## rhombohedral CdSiO3 (R32)
r²SCAN+D3(BJ) results
computed electronic band gap: 2.12 eV
lab value: CdSiO3 (P21/c): band gap = 5.1 eV (powder, 10 K, synchrotron UV-VUV luminescence excitation edge)

## antiperovskite SnCa3O
revTPSS results
computed electronic band gap: 0.00 eV